DFT results

Calculations on WVB2 (Amm2) (at 10 GPa) with PBEsol yield a volume of 9.3 Å³/atom.
Calculations on RbCd2BO3Br2 (R32) with optB86b-vdW yield a volume of 27.2 Å³/atom.
Calculations on zinc-blende ZnS (under uniaxial strain of +1% in the [001] direction) with PET-MAD-S 1.6 (machine-learned potential) yield a volume of 19.6 Å³/atom. As measured, unstrained ZnS (F-43m) has a volume of 19.84 Å³/atom (diffraction).
Calculations on tantalum phosphide (TaP) (I41md) (ε_biax = +1.6% in the (001) plane) with HSE06 yield a volume of 15.9 Å³/atom.
Calculations on Al2InP3 (I-4m2) with r2SCAN yield a volume of 22.1 Å³/atom.
With r²SCAN+SOC, we obtain for HfWSn (I4/mmm) a volume of 20.1 Å³/atom.
Calculations on IrLu (P63/mmc) (under uniaxial strain of +1.2% in the [0001] direction) with HSE12s yield a volume of 21.4 Å³/atom. In experiments on unstrained IrLu (Pm-3m), the volume is 18.46 Å³/atom (diffraction).
With PET-OMAD-S (machine-learned potential), we obtain for In2Al3N3P2 (R3m) a volume of 15.8 Å³/atom.
With SCAN+rVV10, we obtain for ZnIn3AsTe4 (P1) a volume of 32.1 Å³/atom.
With HSE06, we obtain for AlHg2CuSe4 (I-4) a volume of 25.4 Å³/atom.
Calculations on ZrSc2CaO6 (R3) with r2SCAN yield a volume of 12.5 Å³/atom.
With PBEsol, we obtain for BaSr4S5 (I4/mmm) a volume of 27.7 Å³/atom.